- Cu2AlGaS4 [I-4]: GGA-PBEsol lattice parameter a 5.272 Å, unit-cell parameter c 10.47 Å, D_calc 4.019 g/cm^3, mean distance to the closest neighbouring atom 2.273 Å
- Cd3Ga2SnO8 [Cm]: GGA-PBE lattice parameter a 18.37 Å, b lattice parameter 3.400 Å, unit-cell parameter c 6.045 Å, D_calc 6.412 g/cm^3, mean distance to the closest neighbouring atom 2.052 Å, conventional-cell β 97.03 degrees
- GeSb2S2Te2 [Cm], at 1 GPa: r²SCAN lattice parameter a 13.15 Å, b lattice parameter 5.808 Å, unit-cell parameter c 11.81 Å, D_calc 5.149 g/cm^3, mean distance to the closest neighbouring atom 2.561 Å, distance from sulfur to the closest atom in its first coordination shell 2.329 Å
- Au4CuIn2Sn [Pmm2]: r²SCAN lattice parameter a 3.531 Å, b lattice parameter 4.285 Å, unit-cell parameter c 10.58 Å, D_calc 12.45 g/cm^3, mean distance to the closest neighbouring atom 2.764 Å, distance from indium to the closest atom in its first coordination shell 2.648 Å
- ScNbO4 [Cmmm], +0.75% uniaxial strain along [100]: GGA-PBE lattice parameter a 6.751 Å, b lattice parameter 6.921 Å, unit-cell parameter c 3.127 Å, D_calc 4.589 g/cm^3, mean distance to the closest neighbouring atom 2.013 Å, distance from niobium to the closest atom in its first coordination shell 1.976 Å
- RuPtGeSi [P21], (010) plane strained biaxially by +3%: GGA-PBE lattice parameter a 5.011 Å, b lattice parameter 4.674 Å, unit-cell parameter c 5.038 Å, D_calc 11.17 g/cm^3, mean distance to the closest neighbouring atom 2.503 Å, maximum distance from Ge to its first-shell neighbors 3.226 Å
- HfMo2 [Fd-3m]: r²SCAN lattice parameter a 7.545 Å, D_calc 11.46 g/cm^3, mean distance to the closest neighbouring atom 2.821 Å, distance from hafnium to the closest atom in its first coordination shell 3.128 Å, maximum distance from Hf to its first-shell neighbors 3.267 Å; vs observed: a = 7.555 Å (η, MgCu2 type); HfMo2 (phase not stated): density 11.5 g/cm³ (approximate)
- Sc3InAlN5 [Imm2], -0.75% biaxial strain in the (001) plane: GGA-PBE lattice parameter a 3.143 Å, b lattice parameter 4.488 Å, unit-cell parameter c 15.82 Å, D_calc 5.159 g/cm^3, mean distance to the closest neighbouring atom 2.175 Å, distance from indium to the closest atom in its first coordination shell 2.250 Å
- Mg2ScPO2 [I4/mmm], under 16 GPa pressure: r²SCAN lattice parameter a 3.730 Å, unit-cell parameter c 10.51 Å, D_calc 3.556 g/cm^3, mean distance to the closest neighbouring atom 2.082 Å, distance from oxygen to the closest atom in its first coordination shell 1.947 Å, maximum distance from O to its first-shell neighbors 2.069 Å
- TiVSi2 [Pmmm]: GGA-PBE lattice parameter a 3.443 Å, b lattice parameter 3.771 Å, unit-cell parameter c 4.249 Å, D_calc 4.664 g/cm^3, mean distance to the closest neighbouring atom 2.553 Å
- TiPdSi2 [P21/m], at 6 GPa: GGA-PBEsol lattice parameter a 4.825 Å, b lattice parameter 3.500 Å, unit-cell parameter c 6.708 Å, D_calc 6.178 g/cm^3, mean distance to the closest neighbouring atom 2.395 Å
- akimotoite (MgSiO3) [R-3], (0001) plane strained biaxially by -2%: GGA-PBE lattice parameter a 4.700 Å, unit-cell parameter c 13.85 Å, D_calc 3.773 g/cm^3, mean distance to the closest neighbouring atom 1.816 Å, distance from silicon to the closest atom in its first coordination shell 1.772 Å, maximum distance from Si to its first-shell neighbors 1.834 Å; vs observed: unstrained MgSiO3 (R-3): a = 4.728, c = 13.558 Å (single crystal, single-crystal X-ray diffraction); unstrained MgSiO3 (ilmenite, R-3): density 3.807 g/cm³ (298 K)
- FeB-type MnB, spin-restricted: GGA-PBE lattice parameter a 5.529 Å, b lattice parameter 2.841 Å, unit-cell parameter c 4.083 Å, D_calc 6.809 g/cm^3, mean distance to the closest neighbouring atom 1.935 Å; vs observed: MnB (FeB type, Pnma): density 6.37 g/cm³ (X-ray density, X-ray diffraction); MnB (Pnma): a = 5.563, b = 2.977, c = 4.147 Å (300 K, diffraction, on the paper's own axes)
- MgAg2V2F14 [C2/m]: PBE+U lattice parameter a 8.808 Å, b lattice parameter 6.471 Å, unit-cell parameter c 9.040 Å, conventional-cell β 90.70 degrees
- T-phase BiFeO3, (001) plane strained biaxially by -0.8%: rev-vdW-DF2 lattice parameter a 3.685 Å, unit-cell parameter c 4.797 Å, D_calc 7.976 g/cm^3, mean distance to the closest neighbouring atom 1.993 Å, distance from oxygen to the closest atom in its first coordination shell 1.858 Å, maximum distance from O to its first-shell neighbors 1.961 Å; vs observed: unstrained BiFeO3 (rhombohedral R3c): density 8.33 g/cm³ (powder, X-ray density, XRD Rietveld)
- HfPd2 [I4/mmm], +1.6% biaxial strain in the (001) plane: GGA-PBE lattice parameter a 3.483 Å, unit-cell parameter c 8.643 Å, D_calc 12.40 g/cm^3, mean distance to the closest neighbouring atom 2.808 Å, distance from palladium to the closest atom in its first coordination shell 2.796 Å, maximum distance from Pd to its first-shell neighbors 2.923 Å; vs observed: unstrained HfPd2 (MoSi2 type, I4/mmm): a = 3.399, c = 8.658 Å